DFT results

DFT (PBEsol) run on zinc-blende AlP (F-43m), +3% biaxial strain in the (111) plane (remark: without LO-TO splitting) finished: top optical phonon = 422 cm-1; vs observed: unstrained AlP (zincblende, F-43m): zone-centre TO phonon 54.5 meV
PET-OMAD-S (machine-learned potential) run on TaSbO5 (Pm) (remark: without LO-TO splitting) finished: top optical phonon = 861 cm-1
PET-OMAD-S+D3(BJ) (machine-learned potential) run on Mg5S2Se2Te (I-4m2) (remark: without LO-TO splitting) finished: top optical phonon = 350 cm-1
DFT (PBEsol) run on SrHfSb2Se2 (P4mm) (remark: without LO-TO splitting) finished: top optical phonon = 175 cm-1
DFT (PBE) run on Cu3TeS3Cl (R3m), +1.6% biaxial strain in the (0001) plane, other dimensions held (remark: without LO-TO splitting) finished: top optical phonon = 320 cm-1; vs observed: unstrained Cu3TeS3Cl (R3m): highest zone-centre phonon 359 cm⁻¹ (powder, Raman)
PET-OMat-S (machine-learned potential) run on Zr4Sb5P3 (Pm) (remark: without LO-TO splitting) finished: top optical phonon = 328 cm-1
WC run on Sn2SSe (P3m1) (remark: without LO-TO splitting) finished: top optical phonon = 213 cm-1
DFT (PBEsol) run on fluorite-type CrH2 (remark: not the ground state; without LO-TO splitting) finished: top optical phonon = 1405 cm-1
MACE-MPA-0 (machine-learned potential) run on Ti2SiGe (Pmmm) (remark: without LO-TO splitting) finished: top optical phonon = 344 cm-1
DFT (PBE) run on TaSTe (F-43m), on the lattice of ReSTe (remark: without LO-TO splitting) finished: top optical phonon = 393 cm-1
PET-MAD-S 1.6+D3(BJ) (machine-learned potential) run on Cs2Ca2Cl5Br (Cmmm) (remark: without LO-TO splitting) finished: top optical phonon = 283 cm-1
PET-OMAD-S (machine-learned potential) run on WTeO6 (P4mm) (remark: without LO-TO splitting) finished: top optical phonon = 945 cm-1
PET-OMAD-S (machine-learned potential) run on MoTi3Si2Ge2 (Pmm2) (remark: without LO-TO splitting) finished: top optical phonon = 404 cm-1
PET-OMAD-S (machine-learned potential) run on Zn5S2SeTe2 (I-4m2) (remark: without LO-TO splitting) finished: top optical phonon = 296 cm-1
DFT (PBE) run on Zn2TeSe (P-4m2), +1% biaxial strain in the (100) plane, other dimensions held (remark: without LO-TO splitting) finished: top optical phonon = 177 cm-1
DFT (PBE) run on SrAu5 (P6/mmm), +1.5% uniaxial strain along [0001], other dimensions held (remark: without LO-TO splitting) finished: top optical phonon = 163 cm-1